DFT results

We ran PET-OMat-S (machine-learned potential) on NbHf3O8 (space group Amm2) (under uniaxial strain of -1% in the [010] direction) and found that its volume is 11.1 Å3/atom. We ran PBEsol+D3(BJ) on Sb2Te3 (space group R-3m) and found that its volume is 29.8 Å3/atom. As measured, it has a volume of 31.24 Å³/atom (diffraction). When CoZrH3 (space group Cmcm) is calculated with DFT (PBE), the volume is 7.9 Å3/atom. We ran r2SCAN meta-GGA on alpha-SnWO4 and found that its volume is 13.8 Å3/atom. In experiments on SnWO4 (Pnna), the volume is 13.65 Å³/atom (diffraction). When ordered In0.5Ga0.5N (space group P3m1) is calculated with r2SCAN meta-GGA, the volume is 13.6 Å3/atom. We ran CHGNet 0.3.0 (machine-learned potential) on zinc blende AlAs (space group F-43m) and found that its volume is 23.6 Å3/atom. When AlAs (F-43m) is measured, the volume is 22.67 Å³/atom (diffraction). We ran PET-MAD-S 1.6+D3(BJ) (machine-learned potential) on Al2Ga4SbPAs4 (space group C2) (-2% (001) biaxial strain) and found that its volume is 22.5 Å3/atom. We ran r2SCAN meta-GGA on Sc2PbB2O7 (space group R32) (under uniaxial strain of +1% in the [0001] direction) and found that its volume is 16.9 Å3/atom. We ran DFT (PBEsol) on Pt2Pd2GeSi3 (space group Pm) and found that its volume is 15.1 Å3/atom. When SnFeCu2S4 (space group Fmm2) is calculated with MACE-MPA-0 (machine-learned potential), the volume is 20.1 Å3/atom. When SnFeCu2S4 (P-42m) is measured, the volume is 19.84 Å³/atom (diffraction). When Pt3Cs2S2Se2 (space group Fmm2) (+2% (001) biaxial strain) is calculated with DFT (PBEsol), the volume is 28.0 Å3/atom. We ran MACE-MPA-0 (machine-learned potential) on AlFeLa2O6 (space group P4/mmm) and found that its volume is 11.7 Å3/atom. We ran DFT (PBEsol) on Fe2O3 (space group R-3c) and found that its volume is 8.5 Å3/atom. As measured, Fe2O3 (C2/c) has a volume of 10.07 Å³/atom (293 K, diffraction). We ran r2SCAN meta-GGA on Ti2CN (space group Cmmm) and found that its volume is 9.8 Å3/atom. We ran DFT (PBEsol) on HgZnTl2Br6 (space group P4/mmm) (at 4.5 GPa) and found that its volume is 27.1 Å3/atom. When GaInO3 (space group R32) (-1% (11-20) biaxial strain) is calculated with PET-OMAD-S (machine-learned potential), the volume is 11.1 Å3/atom. Experimentally, unstrained GaInO3 (P63/mmc) has a volume of 11.42 Å³/atom (diffraction). When TiZrN (space group Pmn2_1) is calculated with PET-OMat-S (machine-learned potential), the volume is 14.3 Å3/atom. When AlVMo (space group I4mm) is calculated with DFT (PBEsol), the volume is 14.6 Å3/atom. We ran Tersoff (force field) on CSi9 (space group Cm) (under uniaxial strain of -2.4% in the [001] direction) and found that its volume is 17.3 Å3/atom. We ran DFT (PBE) on MgTi11Si8 (space group P4/m) (-1.6% biaxial strain in the (001) plane) and found that its volume is 15.2 Å3/atom. We ran PET-OMat-S (machine-learned potential) on ordered Ta1.5Nb0.5S5 (space group P4mm) (at 2 GPa) and found that its volume is 33.2 Å3/atom. When Hf3Si3N8 (space group Pm) is calculated with PET-MAD-S 1.6 (machine-learned potential), the volume is 13.4 Å3/atom. We ran DFT-LDA on rock-salt RbCl (space group Fm-3m) and found that its volume is 32.9 Å3/atom. Measurements on it find a volume of 35.63 Å³/atom (diffraction). We ran PBE+D3(BJ) on InSbS3 (space group C2/m) and found that its volume is 22.7 Å3/atom. We ran MACE-MPA-0 (machine-learned potential) on SnGaN2 (space group R-3m) (at 7.5 GPa) and found that its volume is 11.6 Å3/atom. We ran PET-OMat-S+D3(BJ) (machine-learned potential) on GaInSc4N6 (space group C2/m) (-1.5% (001) biaxial strain) and found that its volume is 11.0 Å3/atom. When Cu2O (space group Fm-3m) is calculated with PBEsol+D3(BJ), the volume is 10.6 Å3/atom. When Cu2O (Pn-3m) is measured, the volume is 12.97 Å³/atom (diffraction). We ran r2SCAN meta-GGA on GeAlAsSe (space group P4/mmm) and found that its volume is 19.9 Å3/atom. When PdSe2 (space group Pa-3) (started as Pbca) is calculated with r²SCAN+rVV10, the volume is 19.9 Å3/atom. Measurements on PdSe2 (Pbca) find a volume of 21.20 Å³/atom (diffraction). When Fe2BiAlO6 (space group R3) (under uniaxial strain of -3% in the [0001] direction) is calculated with DFT (PBEsol), the volume is 10.7 Å3/atom. We ran DFT (PBEsol) on TaBe12 (space group I4/mmm) (+1.5% (100) biaxial strain) and found that its volume is 8.9 Å3/atom. When InSc2Y2N5 (space group I4/mmm) (-0.8% (001) biaxial strain) is calculated with DFT (PBEsol), the volume is 12.7 Å3/atom.